Crystal & Space group & System & Functional & Volume [Å³ per atom] & measured \\
\hline
Rb₄PtPdF₁₂ & R3̄m, #166 & - & PET-MAD-S 1.6 (machine-learned potential) & 17.3 & - \\
AlBNP & P6̄m2, #187 & - & r²SCAN+rVV10 & 15.6 & - \\
SiO₂ & P4₁2₁2, #92 & at 5 GPa & DFT-PBE & 12.4 & SiO2 (P41212) at ambient pressure: volume 14.27 Å³/atom (296 K, diffraction) \\
ordered InP₀.₂₅As₀.₇₅ & R3m, #160 & at 4 GPa & PBE+D3 & 26.6 & - \\